First-principles data

| formula | symmetry | case | functional | volume [Å³ per atom] | experimental value |
|---|---|---|---|---|---|
| Mo2PtAg | Pmm2, #25 | uniaxial strain ε = -2% along [001] | PET-OMAD-S (machine-learned potential) | 15 | - |
| niobium nitride | Fm-3m, #225 | pressure: 4 GPa | PBE | 11 | NbN (Fm-3m) at ambient pressure: volume = 10.52 Å³/atom (diffraction) |
| InGa2AlO6 | R3, #146 | uniaxial strain ε = -1% along [0001] | MACE-MPA-0 (machine-learned potential) | 10 | - |
| C15 YIr2 | Fd-3m | - | PBEsol | 18 | volume = 17.75 Å³/atom (diffraction) |
| tetragonal lanthanum oxychloride | - | - | PBEsol | 19 | volume = 19.47 Å³/atom (293 K, diffraction) |
| CaH2O2 | P-3m1 | +4.5% biaxial strain in the (0001) plane | PBE+D3(BJ) | 11 | unstrained CaH2O2 (P-3m1): volume = 11.04 Å³/atom (diffraction) |
| GaAl5Sb3As3 | Pm | +0.5% uniaxial strain along [001] | PET-MAD-S 1.6+D3(BJ) (machine-learned potential) | 26 | - |
| rock-salt YS | Fm-3m | - | r2SCAN+rVV10 | 21 | volume = 20.65 Å³/atom (diffraction) |